Calculated properties

[v2-sregTM] L12 Ni3Ge: D(E) averaged from about 0.4 eV below to about 0.4 eV above EF = 0.671 states/eV per atom
[optB88-vdW] TaW4Ge2Si8 (I4/mmm): D(E) averaged from about 0.4 eV below to about 0.4 eV above EF = 0.193 states/eV per atom
[DFT (PBEsol)] (10-10)-oriented CsMgI3 surface (P63/mmc), film thickness 14.1 Å: valence band maximum below the vacuum level = 5.3 eV
[TASK] (001)-oriented black orthorhombic CsPbI3 surface, film thickness 8.8 Å: valence band maximum below the vacuum level = 6.1 eV; vs experiment: CsPbI3 (orthorhombic perovskite, Pnma): ionisation energy 6.25 eV (film, UPS with fitted band onset)
[DFT (PBEsol)] Tb2Ni2Sn (P4/mbm): spin polarization ratio near the Fermi energy = -80.39 %, largest single-site spin moment (m_max) = 5.906 μ_B
[r2SCAN meta-GGA] (100)-oriented Sc5Si2Te2 surface (Cmce), film thickness 14.2 Å: surface energy = 0.4 J/m2
[HSE06 hybrid DFT] (100)-oriented Ba2CrO3F surface (P4/nmm), film thickness 9.8 Å: surface energy = 0.8 J/m2
[r2SCAN meta-GGA] (110)-oriented Ti4WRu3 surface (P4/mmm), film thickness 4.3 Å: work function = 4.1 eV
[vdW-DF2] InGaAl8N4P6 (Cm): InAl4N2P3–GaAl4N2P3 mixing energy (R3m endmembers as reference) = -2.815 meV per atom
[WC] (110)-oriented LuAu4 surface (I4/m), film thickness 14.1 Å: D(E) averaged from about 0.2 eV below to about 0.2 eV above EF = 0.356 states/eV per atom
[SCAN+rVV10] D03 Fe3Al, Ti-on-Al substitution, 1 out of 8 (remark: doubtful): D(E) averaged from about 0.4 eV below to about 0.4 eV above EF = 0.733 states/eV per atom, spin polarization ratio near the Fermi energy = -49.56 %, total magnetic moment per cell = 58.77 μ_B, largest single-site spin moment (m_max) = 2.634 μ_B
[vdW-DF-cx] La3Pd, (100) film, about 7 Å thick: D(E) averaged from about 0.2 eV below to about 0.2 eV above EF = 1.286 states/eV per atom